AlBSb₂ (space group R3m, #160) ((0001) biaxial strain, ε = +2.25%) was studied in r2SCAN, where its a-axis lattice constant equals 4.125 angstrom, its unit cell dimension c equals 20.12 angstrom, its volumetric mass density equals 4.726 g/cm^3, its ⟨dNN⟩ equals 2.418 angstrom, its minimum distance from B to its nearest neighbors equals 2.296 angstrom and its maximum distance from B to its first-shell neighbors equals 2.483 angstrom.
Within PBE, cubic strontium molybdate(IV) is found to have a ν_VRH of 0.312, an isotropic aggregate VP of 6.928 km s⁻¹, a polycrystalline shear wave velocity of 3.618 km s⁻¹ and a θD^el of 515.6 K. In experiments on SrMoO3 (Pm-3m), the Debye temperature is 510 K (polycrystal, 89% dense, from elastic constants, ultrasonic pulse-echo sound speeds).
Within PBEsol, CdZn₄S₅ (space group R3m, #160) is found to have a directionally averaged hole effective mass (harmonic mean) of 0.507 m_0, a Hill shear modulus of 27.71 GPa, an E_VRH of 75.20 GPa, an elastic constant C11 of 122.6 GPa and an elastic constant C12 of 70.42 GPa.
Within rSCAN, HfNbN₂ (space group P6̄m2, #187) is found to have an electronic DOS in a window of about ±0.2 eV centered on the Fermi energy of 0.331 states/eV per atom and an average electron speed at the Fermi level of 4.689 10⁵ m/s.
Fe₇Co (space group Im3̄m, #229) ((001) biaxial strain, ε = +2.4%) was studied in PBE, where its net magnetization equals 2.2 μB per atom.
Within MS2, rock-salt lead selenide (space group Fm3̄m, #225) is found to have a volume of 29 Å³/atom. In the lab, it shows a volume of 28.67 Å³/atom (298 K, diffraction).
Within PBE+D3(BJ)+SOC, In₃GaP₄ (space group P4̄m2, #115) is found to have a calculated Eg of 0.7 eV. As measured, In0.75Ga0.25P (P63mc) has a band gap of 1.6 eV (nanostructure, 10 K, photoluminescence assigned to band-to-band emission).
cubic perovskite barium zirconate ([110] axis strained by -2.4%, remaining dimensions unchanged) was studied in PBE, where its conduction-band effective mass equals 0.48 m_0.
Within r2SCAN, SnSi₄C₅ (space group P3m1, #156) (+3.38% shear, axes [11̄00] and [112̄0]) is found to have a conduction-band effective mass of 0.34 m_0.
Within MACE-MPA-0 (machine-learned potential), FeCoNi (space group Imm2) (+2% biaxial strain in the (001) plane) is found to have a strain energy of 8.745 meV atom⁻¹ and an average in-plane stress (tensile positive) of 6.055 GPa.
VSeO₅ (space group Pnma, #62) was studied in PBE, where its calculated Eg equals 0.0 eV.
Within r2SCAN, Mn3Sn (space group P63/mmc) (spins ferromagnetic) is found to have a calculated Eg of 0.0 eV. Experimentally, Mn3Sn (P63/mmc) has a band gap of 0 eV (a metal, no gap).
wurtzite aluminum arsenide (space group P6₃mc, #186) was studied in PBE+D3(BJ), where its compression modulus equals 72 GPa. In experiments on AlAs (zincblende, F-43m), the bulk modulus is 77 GPa.
1T-tantalum diselenide (space group P3̄m1, #164) ((0001) biaxial strain, ε = -1.5%) was studied in LDA, where its volume equals 20 Å³/atom. As measured, unstrained TaSe2 (P63/mmc) has a volume of 21.67 Å³/atom (diffraction).
Within PBE, Hf₃Zr₂N₅ (space group C2/m, #12) ([001] axis strained by -2.4%, remaining dimensions unchanged) is found to have an electronic DOS g(EF) of 0.297 states/eV per atom, a strain energy of 12.35 meV atom⁻¹ and a uniaxial normal stress (compression negative) of -14.28 GPa.
Ge₇Si (space group P3m1, #156) ((0001) biaxial strain, ε = +2%) was studied in PBEsol, where its a-axis lattice constant equals 4.069 angstrom, its unit cell dimension c equals 12.97 angstrom, its volumetric mass density equals 4.789 g/cm^3, its ⟨dNN⟩ equals 2.454 angstrom, its minimum distance from Si to its nearest neighbors equals 2.404 angstrom and its maximum distance from Si to its first-shell neighbors equals 2.463 angstrom.
Within LAK, CoNiAl₂ (space group P4/mmm, #123) ((100) biaxial strain, ε = +2.4%) is found to have a calculated Eg of 0.0 eV.
α-quartz silica (space group P3₁21, #152) ((0001) biaxial strain, ε = +1.5%) was studied in PBE+D4, where its calculated Eg equals 5.5 eV. Experiment gives unstrained SiO2 (hexagonal, P3121) a band gap of 8.9 eV (direct).
GaAlSb₂ (space group R3m, #160) was studied in PBE, where its calculated Eg equals 0.3 eV.
L11 NiCu ([0001] axis strained by +3%, remaining dimensions unchanged) was studied in PET-OMat-S (machine-learned potential), where its strain energy equals 9.429 meV atom⁻¹ and its uniaxial normal stress (compression negative) equals 8.698 GPa.
Within SevenNet-0 (machine-learned potential), K₂AuCuO₄ (space group Amm2, #38) is found to have a formation energy from the elements of -0.9 eV per atom.
Within r2SCAN, SnS₂ (tin disulfide) (space group Fd3̄m, #227) (+2% [110] uniaxial strain) is found to have a volumetric mass density of 4.227 g/cm^3, a ⟨dNN⟩ of 2.569 angstrom, a minimum distance from S to its nearest neighbors of 2.569 angstrom, a maximum distance from S to its first-shell neighbors of 2.595 angstrom and a mean ε_trans of -0.440 %. When unstrained SnS2 (P-3m1) is measured, the density is 4.5 g/cm³ (288 to 298 K).
fcc ruthenium was studied in GFN1-xTB (tight binding), where its θD^el equals 481.4 K. In the lab, Ru (hexagonal, P63/mmc) shows a Debye temperature of 600 K.
cubic CuRh₂O₄ was studied in revPBE, where its net magnetization equals 0.0 μB per atom.